* Na₄Pt₃O₈ [R-3m, no. 166]: r2SCAN meta-GGA bulk modulus 99 GPa
* barium disulfide (BaS₂) [C2/c, no. 15]: r2SCAN meta-GGA bulk modulus 38 GPa
* Ba₂As₂Se₅ [P2₁, no. 4]: r2SCAN+rVV10 bulk modulus 30 GPa
* Ti5TaC6 [C2/m]: r2SCAN meta-GGA bulk modulus 276 GPa
* strontium lutetium oxide (SrLu₂O₄) [Pnma, no. 62]: r2SCAN meta-GGA bulk modulus 136 GPa
* barium antimonate (BaSb₂O₆) [P-31m, no. 162]: r2SCAN meta-GGA bulk modulus 96 GPa
* claudetite (arsenic trioxide) [P2₁/c, no. 14]: r2SCAN+rVV10 bulk modulus 22 GPa; vs observed: bulk modulus 21 GPa (synchrotron powder diffraction in helium to 30 GPa)
* Li4CaSb2 [R-3m]: r2SCAN+rVV10 bulk modulus 35 GPa
* NaGdCl4 [P-1]: r2SCAN+rVV10 bulk modulus 25 GPa
* Cs₂Mg₂Te₃ [C2/m, no. 12]: r2SCAN+rVV10 bulk modulus 20 GPa
* Th2C2Te [C2/c]: r2SCAN meta-GGA bulk modulus 91 GPa
* Hf2AlB6 [P6/mmm]: r2SCAN meta-GGA bulk modulus 228 GPa
* B2 CoGa: r2SCAN meta-GGA bulk modulus 186 GPa
* Fe₂CoAl [F-43m, no. 216]: r2SCAN meta-GGA bulk modulus 167 GPa
* WOsBe [Ima2, no. 46]: r2SCAN meta-GGA bulk modulus 317 GPa
* Mn₁₃Fe₂ [P-1, no. 2]: r2SCAN meta-GGA bulk modulus 84 GPa
* RbSe₄ [Pbcm, no. 57]: r2SCAN+rVV10 bulk modulus 17 GPa
* RhZn₅ [Immm, no. 71]: r2SCAN meta-GGA bulk modulus 135 GPa
* ZnMnFe₄O₈ [F-43m, no. 216]: r2SCAN+U bulk modulus 178 GPa
* calcium tetraboride (CaB₄) [P4/mbm, no. 127]: r2SCAN meta-GGA bulk modulus 149 GPa
* In5SnSb3Te [P1]: r2SCAN+rVV10 bulk modulus 43 GPa
* Sr2BeN2 [C2/m]: r2SCAN meta-GGA bulk modulus 61 GPa
* BaSc2Si3O10 [P21/m]: r2SCAN meta-GGA bulk modulus 118 GPa
* Zr₃Si₂ [P4/mbm, no. 127]: r2SCAN meta-GGA bulk modulus 137 GPa
* Tm₅TaN₆ [C2/m, no. 12]: r2SCAN meta-GGA bulk modulus 213 GPa
* ScCoSn [Pnma, no. 62]: r2SCAN meta-GGA bulk modulus 88 GPa
* InMo₃Te₃ [P6₃/m, no. 176]: r2SCAN+rVV10 bulk modulus 43 GPa
* LiCuIn₂S₄ [I-4, no. 82]: r2SCAN+rVV10 bulk modulus 58 GPa
* Sr2Cu4Zn5 [Fmmm]: r2SCAN meta-GGA bulk modulus 61 GPa
* NaBeAsO₄ [I-4, no. 82]: r2SCAN meta-GGA bulk modulus 65 GPa
* Ruddlesden–Popper Sr₃V₂O₇ [I4/mmm, no. 139]: r2SCAN+U bulk modulus 144 GPa
* cubic K3Sb [Fm-3m]: r2SCAN meta-GGA bulk modulus 15 GPa